DFT results

Sr$_{2}$InBi$_{5}$ (I4/mmm), starting from orthorhombic Fmmm
functional: DFT (r2SCAN)
cell volume per atom: 31.9 Å³ per atom

AuVF$_{6}$ (R$\bar{3}$), uniaxially strained by +3% along [0001]
functional: DFT (PBEsol)
cell volume per atom: 14.2 Å³ per atom

La2Rh2PdSn3 (Amm2), +2% biaxial strain in the (001) plane
functional: SevenNet-l3i5 (machine-learned potential)
cell volume per atom: 24.1 Å³ per atom

indium oxide (Pbca)
functional: DFT (PBEsol)
cell volume per atom: 12.5 Å³ per atom
measured: In2O3 (R-3c): volume 12.61 Å³/atom (diffraction)

B$_{5}$PN$_{2}$Sb$_{2}$ (Imm2)
functional: mBEEF
cell volume per atom: 11.4 Å³ per atom

ZrTaS$_{2}$Te$_{2}$ (P3m1), uniaxially strained by -1.2% along [1$\bar{1}$00]
functional: rev-vdW-DF2
cell volume per atom: 24.1 Å³ per atom

Hf$_{3}$InO (Cmcm), ε$_{biax}$ = +3% in the (001) plane
functional: DFT (PBEsol)
cell volume per atom: 17.7 Å³ per atom

Zr6SiP2 (P-62m)
functional: hybrid DFT (HSE06)
cell volume per atom: 18.8 Å³ per atom

Mg$_{5}$CoS$_{6}$ (C2/m)
functional: PET-OMat-S (machine-learned potential)
cell volume per atom: 17.3 Å³ per atom

Ga$_{3}$As$_{2}$Se (P$\bar{3}$m1)
functional: SevenNet-l3i5 (machine-learned potential)
cell volume per atom: 19.9 Å³ per atom

Ti$_{6}$Si$_{2}$BC (C2/m), ε$_{biax}$ = +2% in the (001) plane
functional: MACE-MPA-0 (machine-learned potential)
cell volume per atom: 14.0 Å³ per atom

silicon tetrabromide (C2/c), external pressure of 8 GPa
functional: rVV10
cell volume per atom: 24.2 Å³ per atom
measured: SiBr4 (P21/c) at ambient pressure: volume 33.91 Å³/atom (147 K, diffraction)

Ti$_{3}$Pd$_{2}$PtIn$_{3}$ (P$\bar{6}$2m)
functional: r2SCAN+rVV10
cell volume per atom: 17.4 Å³ per atom

TaCoNiAl (F$\bar{4}$3m)
functional: HSE12s
remark: doubtful: a missing or small moment may come from starting with too little spin, or none
cell volume per atom: 12.7 Å³ per atom

Sc3Hf2NbIr6 (Cmmm)
functional: BEEF-vdW
cell volume per atom: 17.1 Å³ per atom

Hf4ZrS6Se4 (P3m1), at 0.5 GPa
functional: r2SCAN+D3(BJ)
cell volume per atom: 23.1 Å³ per atom

CdGa2 (I4/mmm)
functional: hybrid DFT (HSE06)
remark: doubtful: it relaxed to a cell whose proportions differ from the given one's by over 8%
cell volume per atom: 20.0 Å³ per atom

Nb$_{3}$W$_{6}$Mo$_{2}$ (C2/m)
functional: DFT (r2SCAN)
cell volume per atom: 16.3 Å³ per atom

Co2AlSn2 (P-3m1), +1% biaxial strain in the (10-10) plane
functional: DFT (r2SCAN)
cell volume per atom: 16.0 Å³ per atom

krypton (Fm$\bar{3}$m), external pressure of 1.5 GPa
functional: rVV10
cell volume per atom: 35.9 Å³ per atom

copper carbodiimide (P6$_{3}$/mmc)
functional: r2SCAN-L
cell volume per atom: 10.2 Å³ per atom
measured: CuCN2 (Cmcm): volume 10.86 Å³/atom (diffraction)

FeMn$_{3}$Ni$_{3}$ (R3m), uniaxially strained by -0.8% along [0001]
functional: PET-MAD-S 1.6 (machine-learned potential)
cell volume per atom: 10.3 Å³ per atom

TaNbI6Br2 (C2), +1.5% uniaxial strain along [010]
functional: HSE06+D3
cell volume per atom: 36.4 Å³ per atom

Nd$_{2}$FeCoO$_{6}$ (P4/mmm)
functional: PET-OMat-S (machine-learned potential)
cell volume per atom: 11.4 Å³ per atom